Simulation summary

* MgZn2S2Se in P3m1, -1.5% biaxial strain in the (0001) plane: DFT (PBE) lattice constant a 3.920 Å, c-axis lattice parameter 9.837 Å, D_calc 3.782 g cm⁻³, mean nearest-neighbour distance 2.390 Å, smallest first-neighbour distance of magnesium 2.423 Å, longest Mg bond length in the first coordination shell 2.470 Å
* Mn2Cu3ZnF12 in Cmmm: PBE+U lattice constant a 6.899 Å, unit cell dimension b 6.914 Å, c-axis lattice parameter 9.543 Å
* ordered Si0.5Ge0.5 in P6_3/mmc: GFN1-xTB (tight binding) B0 104 GPa
* Mg3B2Se6 in Pnnm: PBE+D3 effective mass of electrons 0.63 m0
* GeBr2, sheet: DFT (r2SCAN) E_vac − E_VBM 6.7 eV
* CuPt-ordered Ga2PAs in R3m, +1.6% uniaxial strain along [0001]: GFN1-xTB (tight binding) elastic strain energy 1.942 meV per atom, axial stress under uniaxial loading (tensile positive) 1.676 GPa
* InAlO3 in R-3c: PBE+D3 calculated electronic band gap 2.1 eV
* PtPdSe3S in P2_1, +3% uniaxial strain along [010]: rev-vdW-DF2 elastic strain energy 7.297 meV per atom, axial stress under uniaxial loading (tensile positive) 3.671 GPa
* ilmenite-type LiTaO3 in R-3: MACE-MPA-0 (machine-learned potential) average volume per atom 12 Å^3/atom [measured: LiTaO3 (R3c): volume 10.57 Å³/atom (293 K, diffraction)]
* WSe2, sheet: DFT (LDA) E_vac − E_VBM 5.4 eV
* In4PAs2Sb in R3m: vdW-DF-cx average volume per atom 30 Å^3/atom
* Co3O4 in Fd-3m, at 3 GPa: DFT (PBE) average volume per atom 9 Å^3/atom [measured: Co3O4 (Fd-3m) at ambient pressure: volume 9.43 Å³/atom (301 K, diffraction)]